Calculated properties

SnSbTe (space group P3m1); HSE06; calculated least direct gap: 0.50 eV
rhombohedral In2NaKO4 (space group R-3m), wavelength: 248, thickness: 2000, diameter: 50, bias: 3, gap: HSE06, bands: semilocal; a photodiode's simulation (drift-diffusion, with HSE06's gap and AMSET on r2SCAN's bands); photodiode bandwidth: 6.99 GHz; quantum efficiency at 248 nm: 100 %; bandwidth-efficiency product: 6.99 GHz; saturation current density: 407.7 A/cm²
tetragonal BeOsSi (space group I4mm); r2SCAN+rVV10; energy of formation: -0.50 eV per atom
InSb-I; HSE06; energy of formation: -0.23 eV per atom [observed: formation enthalpy = -30.5 kJ/mol]
(01-12)-oriented rhombohedral Zn7Ta6 surface (space group R-3m); r2SCAN; work function: 4.29 eV
hexagonal Sc3As2Te (space group P63/mmc); r2SCAN; energy of formation: -1.58 eV per atom
rhombohedral Mn4CaO5 (space group R-3m); r2SCAN+U; mean linear thermal expansion at 300 K in the full quasi-harmonic approximation by r2SCAN+U: 14.3 10⁻⁶/K; share of the positive part of the expansion at 300 K that modes with a negative Grüneisen parameter cancel, by r2SCAN+U: 0.00 %
trigonal Al4Be6Si8C11N4 (space group P3m1); r2SCAN+rVV10; net moment: 0.00 μB per atom
TiRhPt6BeSi (space group Cmmm); r2SCAN; net moment: 0.00 μB per atom
tetragonal Cu2DySi2 (space group P4/nmm); r2SCAN (remark: 4f levels left out); calculated band gap: 0.00 eV
tetragonal AlBN2 (space group I-42d); r2SCAN, of the electrons alone, at long wavelengths; birefringence: 0.016; refractive index: 2.124
(010)-oriented orthorhombic MgTe2 surface (space group Pnnm); r2SCAN; surface energy: 0.33 J/m²
Mg4Se3S (space group R3m); TASK; calculated excess of the least direct gap over the band gap in TASK: 0.61 eV
CoTi6N4 (space group Cmcm); r2SCAN (remark: the magnetic order is undecided); net moment: 0.05 μB per atom
rhombohedral As10S12O12 (space group R-3m); HSE06+D3; energy of formation: -0.59 eV per atom
hexagonal IrRe7 (space group P-6m2); r2SCAN; bulk modulus: 394 GPa
hexagonal AlInO3 (space group P63/mmc); r2SCAN+rVV10; energy of formation: -2.61 eV per atom
monoclinic Al2BiY3O9 (space group P21/c); r2SCAN; volume: 13.9 Å³ per atom
orthorhombic Sr2Tl2O5 (space group Cmc21); HSE06; lattice thermal conductivity along a at 300 K by the Boltzmann equation in HSE06: 2.16 W/(m K); lattice thermal conductivity along b at 300 K by the Boltzmann equation in HSE06: 1.48 W/(m K); lattice thermal conductivity along c at 300 K by the Boltzmann equation in HSE06: 1.36 W/(m K); free path beyond which half of the heat is carried at 300 K by the Boltzmann equation in HSE06: 6.6 nm; mean lattice thermal conductivity with one isotope of each element at 300 K by the Boltzmann equation in HSE06: 1.67 W/(m K); share of the heat-carrying phonons' scattering that is by four-phonon collisions at 300 K by the Boltzmann equation in HSE06: 24.0 %
monoclinic TaSe3 (space group P21/m); r2SCAN; chroma C*: 9; lightness L*: 66; redness a*: 6; yellowness b*: 6; ratio of the second-greatest to the greatest of the three principal plasma energies: 0.41; share of sunlight that a flat surface absorbs: 56 %
orthorhombic BeNaB3O6 (space group Pna21); r2SCAN (remark: without LO-TO splitting); top optical phonon: 1581 cm⁻¹
rhombohedral InBr3 (space group R-3m); r2SCAN; volume: 43.7 Å³ per atom [observed: InBr3 (C2/m): volume = 30.33 Å³/atom (diffraction)]
cubic SrN2O6 (space group Pa-3); HSE06; highest vibration at Γ, without the longitudinal shift, in HSE06: 1528 cm⁻¹; scattering efficiency of the strongest Raman line above 50 cm⁻¹ in HSE06: 80.0 10⁻⁹ per cm and steradian; scattering efficiency of all the Raman lines above 50 cm⁻¹, longitudinal ones aside, in HSE06: 257.5 10⁻⁹ per cm and steradian; share of the strongest Raman line in the spectrum's area, in HSE06: 31 %
tetragonal SnNi2VLuGe (space group P-4m2); HSE06; calculated band gap: 0.00 eV